Computed values

compound  space group  case  method  remark  result  measured
ScSe3  Cmcm  -  vdW-DF-cx  -  magnetic moment 0.00 μB/atom  -
Fe5Ni3  Cmmm  -  r²SCAN  -  E_f -0.04 eV atom⁻¹  -
SmAgO2  R-3m  (01-12) surface  r²SCAN  -  surface energy per unit area 0.72 J/m^2  -
LaSn5  Immm  -  r2SCAN+rVV10  -  shear modulus G 28 GPa; Young's modulus E 71 GPa  -
La3Cr2N6  I4/mmm  -  r²SCAN  -  E_f -1.19 eV atom⁻¹  -
PdZn8In7P8S8  R3m  -  B3LYP  -  theoretical bandgap energy 0.00 eV  -
bismuth nickelate  P2_1/c  -  r²SCAN  -  theoretical bandgap energy 0.00 eV  BiNiO3 (triclinic distorted perovskite, P-1): band gap = 1.1 eV (powder, soft X-ray emission and absorption)
LaTh31  Pm-3m  -  r²SCAN  -  ρ_calc 11.80 g cm⁻³; decomposition energy (negative if stable) 7 meV per atom; E_coh 5.86 eV atom⁻¹; density of states at the Fermi level 1.16 per eV per atom  -
Ca3AsP2  P-62m  -  DD-r2SCANH with spin-orbit coupling  -  E_g^dir − E_g (DD-r2SCANH) 0.92 eV  -
iron disilicide  P4/mmm  -  r²SCAN  -  bulk modulus B_0 197 GPa  bulk modulus = 182 GPa (α)
Ti2Sn3O10  Cmm2  iron at the titanium position (Fe_{Ti})  r2SCAN, against HSE06's band edges  -  donor level below the CBM 2.39 eV; acceptor energy level E_A measured from the top of the valence band 1.33 eV; energy separation between the deepest defect level and the nearest band edge 1.33 eV  -
Sr14Sn3As12  R3  (01-12) surface  r²SCAN  -  surface energy per unit area 0.71 J/m^2  -
Lu2MoO6  C2/c  -  HSE06 with spin-orbit coupling  -  E_g,dir − E_g (HSE06+SOC) 0.00 eV; E_g(HSE06) − E_g(HSE06+SOC) 0.01 eV  -
Y4Pt3Si  Pmm2  -  r²SCAN  -  ρ_calc 9.02 g cm⁻³; decomposition energy (negative if stable) 18 meV per atom; E_coh 6.00 eV atom⁻¹; density of states at the Fermi level 0.62 per eV per atom  -
AlGeTe  R-3m  scheme: MBD-FI, parts: layers  HSE06+MBD-FI (on r2SCAN+rVV10's structures)  -  HSE06 exfoliation energy per unit area with many-body dispersion (MBD-FI) 13.4 meV/Å^2  -
Cs2GeSe3  C2/m  (11-1) surface  the study of adsorption in HSE06 (starting from r2SCAN+rVV10's structures)  -  HSE06-calculated hydrogen adsorption energy ΔE_H 1.02 eV  -
La11Rh4Ga9  Cmmm  -  r²SCAN  -  surface energy for the energetically favored orientation and termination 0.68 J/m^2  -
Co2Pd  I4/mmm  -  r²SCAN  -  magnetic moment 1.40 μB/atom  -
RuRh5  Cmmm  -  r²SCAN  -  shear modulus G 175 GPa; Young's modulus E 437 GPa  -
Ba4CaCu2Cr4F28  C2  -  r2SCAN+U  -  ρ_calc 4.50 g cm⁻³; decomposition energy (negative if stable) 20 meV per atom  -
Mn6N  C2/m  -  r²SCAN  -  shear modulus G 69 GPa; Young's modulus E 162 GPa  -
Th2CN  R-3m  (10-17) surface  r²SCAN  -  surface energy per unit area 1.17 J/m^2  -
Mn2Ga3  P4/m  (121) surface  r²SCAN  on (121), next to Mn  E_a(H2O* dissociation, r2SCAN) 1.05 eV; activation barrier E_a for dissociative adsorption of H2O(g) calculated with the r2SCAN functional 0.61 eV; r2SCAN transition-state energy for H2O dissociation 0.612 eV  -
Sc2Pd21P6  Fm-3m  -  r²SCAN  -  E_f -0.64 eV atom⁻¹  -
chromium metaphosphate  Cc  (110) surface  r2SCAN+U+rVV10  may be polar  surface energy per unit area 1.26 J/m^2  -
TaSb3O8  Pc  -  r2SCAN+rVV10  -  ρ_calc 7.10 g cm⁻³; decomposition energy (negative if stable) 0 meV per atom; E_coh 5.27 eV atom⁻¹  -
AgHg2InTe4  I-4  -  HSE  -  theoretical bandgap energy 0.45 eV  -
Fe7Ti5O18  P1  -  HSE  -  theoretical bandgap energy 0.99 eV  -
Zr4CoAg  P4/mmm  -  r²SCAN  -  ρ_calc 7.36 g cm⁻³; decomposition energy (negative if stable) 4 meV per atom; E_coh 5.21 eV atom⁻¹; density of states at the Fermi level 0.50 per eV per atom  -
PrMg2Ni7Al2  R-3m  (01-12) surface, no spin  r²SCAN  -  surface energy per unit area 1.64 J/m^2  -
wurtz-stannite AgCd2GaS4  -  (110) surface  r²SCAN  on (110), C next to Cd, H to S  r2SCAN energy of CH4 fragments coadsorbed on neighboring sites 1.52 eV  -
Bi3TaO7  P-1  -  HSE  -  theoretical lowest direct bandgap 3.92 eV  -